Simulation summary

At the PBE+D3(BJ) level, In4Se3S [P3m1] (remark: doubtful) shows a ρ_calc of 5.298 g/cm³ and a unit cell dimension c of 16.48 Å.
At the PBEsol level, FeCoPdNi [Pmmm] shows a ρ_calc of 9.846 g/cm³, a mean nearest-neighbour distance of 2.529 Å, a lattice parameter along the a axis of 3.565 Å, a lattice parameter b of 3.588 Å, a unit cell dimension c of 3.691 Å and a mean distance between the cobalt site and the 12 closest atoms of 2.556 Å.
According to PBEsol, CaSrHf2O6 [P4/mmm] has a ρ_calc of 7.104 g/cm³, a mean nearest-neighbour distance of 2.208 Å, a lattice parameter along the a axis of 5.769 Å, a unit cell dimension c of 4.079 Å and a mean distance between the hafnium site and the 6 closest atoms of 2.040 Å.
According to PBE, RhCo [Imma] has a ρ_calc of 10.55 g/cm³, a mean nearest-neighbour distance of 2.609 Å, a lattice parameter along the a axis of 5.253 Å, a lattice parameter b of 7.437 Å and a unit cell dimension c of 5.218 Å.
At the PBE level, FeO [Fm-3m] (remark: doubtful) shows a ρ_calc of 5.962 g/cm³, a mean nearest-neighbour distance of 2.155 Å, a lattice parameter along the a axis of 4.310 Å and a mean distance between the iron site and the 6 closest atoms of 2.155 Å. As measured, it has a density of 6 g/cm³ (wuestite) and a = 4.299 Å (rock salt, 299 K).
At the PBEsol level, Sr2AlNbO6 [P4/mmm] shows a ρ_calc of 5.434 g/cm³, a mean nearest-neighbour distance of 2.078 Å, a lattice parameter along the a axis of 3.921 Å, a unit cell dimension c of 7.775 Å and a mean distance between the aluminum site and the 6 closest atoms of 1.952 Å.
At the PBEsol level, NbCoSi2 [P4/mmm] shows a ρ_calc of 6.692 g/cm³, a mean nearest-neighbour distance of 2.596 Å, a lattice parameter along the a axis of 3.848 Å, a unit cell dimension c of 3.486 Å and a mean distance between the niobium site and the 12 closest atoms of 2.638 Å.
At the PBE level, Sc5AlN6 [P31m] shows a ρ_calc of 3.565 g/cm³, a mean nearest-neighbour distance of 2.061 Å, a lattice parameter along the a axis of 6.326 Å, a unit cell dimension c of 4.512 Å and a mean distance between the scandium site and the 4 closest atoms of 2.159 Å.
According to LDA, ZnTe has a ρ_calc of 5.916 g/cm³, a mean nearest-neighbour distance of 2.601 Å, a lattice parameter along the a axis of 6.006 Å and a mean distance between the zinc site and the 4 closest atoms of 2.601 Å. Experimentally, it has a density of 5.72 g/cm³ (cubic, 298 K) and a = 6.101 Å.
At the PBEsol level, CsPbI3 [Pm-3m] shows a ρ_calc of 4.935 g/cm³, a mean nearest-neighbour distance of 3.376 Å, a lattice parameter along the a axis of 6.236 Å and a mean distance between the lead site and the 6 closest atoms of 3.118 Å. In the lab, it shows a = 6.289 Å (cubic perovskite).
At the PBE level, W3Co2Ni [P-3m1] shows a ρ_calc of 15.11 g/cm³, a mean nearest-neighbour distance of 2.496 Å, a lattice parameter along the a axis of 4.220 Å, a unit cell dimension c of 5.187 Å and a mean distance between the tungsten site and the 8 closest atoms of 2.617 Å.
According to PBEsol, NaMg [Pmmn] has a ρ_calc of 1.447 g/cm³, a mean nearest-neighbour distance of 3.263 Å, a lattice parameter along the a axis of 3.263 Å, a lattice parameter b of 5.361 Å, a unit cell dimension c of 6.207 Å and a mean distance between the magnesium site and the 12 closest atoms of 3.364 Å.
At the LDA level, Ti2Si3C3Sn2 [R3m] shows a ρ_calc of 5.039 g/cm³, a mean nearest-neighbour distance of 2.121 Å, a lattice parameter along the a axis of 3.129 Å, a unit cell dimension c of 52.86 Å and an average Ti-site bond length (first coordination sphere) of 2.601 Å.
At the PBE level, LiNi2Sn [Fm-3m] shows a ρ_calc of 7.440 g/cm³, a mean nearest-neighbour distance of 2.602 Å, a lattice parameter along the a axis of 6.009 Å and a mean distance between the lithium site and the 8 closest atoms of 2.602 Å. Experimentally, it has a = 5.963 Å (diffraction).
According to PBEsol, CoTiCu2 [Pmmm] has a ρ_calc of 8.150 g/cm³, a mean nearest-neighbour distance of 2.362 Å, a lattice parameter along the a axis of 2.554 Å, a lattice parameter b of 3.872 Å, a unit cell dimension c of 4.820 Å and a mean distance between the titanium site and the 12 closest atoms of 2.584 Å.
At the PBEsol level, Cs2AgLaCl6 [Fm-3m] shows a ρ_calc of 3.807 g/cm³, a mean nearest-neighbour distance of 2.909 Å, a lattice parameter along the a axis of 10.82 Å and a mean distance between the lanthanum site and the 6 closest atoms of 2.737 Å.
According to PBEsol, GaAlN2 [R-3m] has a ρ_calc of 5.852 g/cm³, a mean nearest-neighbour distance of 2.058 Å, a lattice parameter along the a axis of 2.924 Å, a unit cell dimension c of 28.68 Å and a mean distance between the gallium site and the 6 closest atoms of 2.093 Å.
According to r²SCAN, V2WP3 [P-62c] has a ρ_calc of 7.646 g/cm³, a mean nearest-neighbour distance of 2.402 Å, a lattice parameter along the a axis of 5.492 Å, a unit cell dimension c of 6.296 Å and a mean distance between the phosphorus site and the 6 closest atoms of 2.414 Å.
According to PBE, defect chalcopyrite CdIn2Se4 [I-4] has a ρ_calc of 5.134 g/cm³, a mean nearest-neighbour distance of 2.647 Å, a lattice parameter along the a axis of 6.007 Å, a unit cell dimension c of 11.80 Å and a mean distance between the cadmium site and the 4 closest atoms of 2.696 Å. In experiments on CdIn2Se4 (I-4), the density is 5.54 g/cm³ (β) and a = 5.81, c = 11.62 Å (β).
At the PBEsol level, B2NP [R3m] shows a ρ_calc of 3.177 g/cm³, a mean nearest-neighbour distance of 1.683 Å, a lattice parameter along the a axis of 2.892 Å, a unit cell dimension c of 14.42 Å and an average B-site bond length (first coordination sphere) of 1.698 Å.
At the PBEsol level, NaPF6 [Fm-3m] shows a ρ_calc of 2.287 g/cm³, a mean nearest-neighbour distance of 1.712 Å, a lattice parameter along the a axis of 7.872 Å and a mean distance between the phosphorus site and the 6 closest atoms of 1.627 Å. In the lab, it shows a density of 2.369 g/cm³ (298 K) and a = 7.614 Å (diffraction).
According to rev-vdW-DF2, Pb3ZrHf2O9 [P4mm] has a ρ_calc of 9.346 g/cm³, a mean nearest-neighbour distance of 2.150 Å, a lattice parameter along the a axis of 4.130 Å, a unit cell dimension c of 12.64 Å and an average Hf-site bond length (first coordination sphere) of 1.987 Å.
At the r²SCAN level, K3TaBi2O9 [P4/mmm] shows a ρ_calc of 6.787 g/cm³, a mean nearest-neighbour distance of 2.208 Å, a lattice parameter along the a axis of 4.122 Å, a unit cell dimension c of 12.39 Å and a mean distance between the bismuth site and the 6 closest atoms of 2.081 Å.
According to r²SCAN, NbSiC2 [P3m1] has a ρ_calc of 4.919 g/cm³, a mean nearest-neighbour distance of 1.967 Å, a lattice parameter along the a axis of 3.210 Å, a unit cell dimension c of 10.97 Å and a mean distance between the niobium site and the 4 closest atoms of 2.071 Å.
At the rev-vdW-DF2 level, PtPdSTe [R3m] shows a ρ_calc of 9.361 g/cm³, a mean nearest-neighbour distance of 2.477 Å, a lattice parameter along the a axis of 3.721 Å, a unit cell dimension c of 20.46 Å and a mean distance between the palladium site and the 7 closest atoms of 2.703 Å.
According to PBE, Cd2SeTe [R-3m] has a ρ_calc of 6.824 g/cm³, a mean nearest-neighbour distance of 2.938 Å, a lattice parameter along the a axis of 4.175 Å, a unit cell dimension c of 20.86 Å and a mean distance between the cadmium site and the 6 closest atoms of 2.974 Å.
According to PBEsol, Sc3Ga3WO12 [R3] has a ρ_calc of 5.848 g/cm³, a mean nearest-neighbour distance of 1.930 Å, a lattice parameter along the a axis of 9.134 Å, a unit cell dimension c of 8.488 Å and a mean distance between the scandium site and the 7 closest atoms of 2.173 Å.
According to LDA, Hf4Si3Ge [Cmmm] has a ρ_calc of 10.69 g/cm³, a mean nearest-neighbour distance of 2.692 Å, a lattice parameter along the a axis of 7.692 Å, a lattice parameter b of 9.297 Å, a unit cell dimension c of 3.784 Å and a mean distance between the hafnium site and the 12 closest atoms of 2.904 Å.
According to rev-vdW-DF2, NbSn2S6 [P-3m1] has a ρ_calc of 4.461 g/cm³, a mean nearest-neighbour distance of 2.551 Å, a lattice parameter along the a axis of 3.578 Å, a unit cell dimension c of 17.54 Å and a mean distance between the niobium site and the 6 closest atoms of 2.524 Å.
At the PBE+D3(BJ) level, InTe [P63/mmc] shows a ρ_calc of 5.750 g/cm³, a mean nearest-neighbour distance of 2.814 Å, a lattice parameter along the a axis of 4.296 Å, a unit cell dimension c of 17.52 Å and a mean distance between the tellurium site and the 3 closest atoms of 2.850 Å. In experiments on InTe (tetragonal, I4/mcm), the density is 6.29 g/cm³.
According to PBE, BaPbZrRuO6 [P4mm] has a ρ_calc of 7.463 g/cm³, a mean nearest-neighbour distance of 2.174 Å, a lattice parameter along the a axis of 4.118 Å, a unit cell dimension c of 8.302 Å and an average Ru-site bond length (first coordination sphere) of 1.955 Å.
According to rev-vdW-DF2, CrS2 [I-42d] (remark: doubtful: the cells may be in different spin or electronic states, so their differences needn't come from the stated change) has a ρ_calc of 3.023 g/cm³, a mean nearest-neighbour distance of 2.172 Å, a lattice parameter along the a axis of 5.100 Å and a shortest distance between chromium and a neighbouring atom of 2.172 Å.